DFT results

Compound; Space group; Case; Method; Remark; Theoretical band gap [eV]; lab value
tetragonal AgGaS2; -; -; HSE06@PBE; -; 2.15; band gap 2.65 eV
SnTe2O6; Pa-3; -; mBJ; -; 4.79; -
YGdO3; P3m1; -; HSE03; doubtful: the k-points may have missed a band edge, or a crossing of bands; 5.53; -
HfSnO4; R-3m; -; DFT (PBE); -; 2.07; -
3C-SiC; F-43m; +3% biaxial strain in the (111) plane, other dimensions held; GFN1-xTB (tight binding); -; 1.86; unstrained SiC (3C, F-43m): band gap 2.36 eV (300 K)
Sr2HfPbO6; Fm-3m; at 5 GPa; GW (G₀W₀@PBEsol); -; 4.22; -
ScGa2AlO6; R3; uniaxial [0001] strain of +2.4%; DFT (PBE); -; 4.11; -
BaBrI; F-43m; -; HSE06@PBE; -; 5.12; BaBrI (Pnma): band gap 5.58 eV (measured exciton peak)
epsilon-AuSn2; -; -; DFT (PBE); -; 0.00; band gap 0 eV (a metal, no gap)
TiSn2S2Se4; P3m1; uniaxial [11-20] strain of +2%; PBE+D3(BJ); -; 0.00; -
ordered In0.5Ga0.25Al0.25N; Cm; -; HSE06@PBE; -; 1.80; -
AlSiGeTaO8; I-4m2; +0.5% isotropic strain within the (001) plane; DFT (LDA); -; 3.71; -
CaPbHfTiO6; I-4; -2% isotropic strain within the (110) plane; DFT (PBE); -; 2.46; -
H3InO3; P2_1/c; -; HSE06@PBE; -; 4.60; H3InO3 (Im-3): band gap 5.15 eV
NaSrLaWO6; F-43m; -; HSE06@PBE; -; 4.23; -
kochkarite (PbBi4Te7); -; uniaxial [11-20] strain of +0.8%; revPBE+D3; -; 0.34; unstrained PbBi4Te7 (P-3m1): band gap 0.2 eV
WPtSe4; -; two-dimensional crystal; LDA (VWN)+SOC; -; 0.00; -
NaLiSe2; P63/mmc; -; HSEsol; -; 1.26; -
cubic GaP; -; -; B3LYP; -; 2.84; band gap 2.2 eV (surface-barrier photoresponse)
InGa3Al2N6; Cm; uniaxial [010] strain of +1%; HSE06@PBE; -; 3.07; -
ZrLi; P4/nmm; -; DFT (PBE); -; 0.00; -
Ba4P2FCl; C2/m; +0.5% isotropic strain within the (010) plane; HSE06@PBE; -; 1.78; -
ordered Mo0.5W0.5S2; P-6m2; +1% isotropic strain within the (0001) plane; PBE0@PBE; -; 1.93; unstrained Mo0.5W0.5S2 (alloy, P63/mmc): band gap 1.4 eV (photoluminescence at ambient conditions)
CdHg2S3; P3m1; on the lattice of CdHg2Se3; mBJ; -; 0.96; -
BaHgF4; R-3m; -; HSE06@PBE; -; 4.29; -
ordered Mg0.25Zn0.75O; Amm2; uniaxial [010] strain of -2.4%; r2SCAN+D3(BJ); -; 1.70; Mg0.25Zn0.75O (alloy, wurtzite, P63mc): band gap 3.8 eV (film, 300 K, optical absorption)
Ge3Sn3N8; R-3m; -; rSCAN; -; 0.93; -
beta-KP2BiSe6; -; -; PBE+D4; -; 1.61; -
zinc-blende InP; F-43m; +0.5% biaxial strain in the (001) plane; HSE06@PBE; -; 1.04; unstrained InP (zinc blende, F-43m): band gap 1.34 eV (300 K)
CdAgPO4; Cmcm; -; DFT (PBEsol); -; 0.90; -
Sr2ZrSnO6; P4/m; -0.5% biaxial strain in the (110) plane; HSE06@PBE; -; 5.25; -
ordered In0.25Ga0.25Al0.5N; I-4; at 5 GPa; GW (G₀W₀@PBE); -; 3.48; -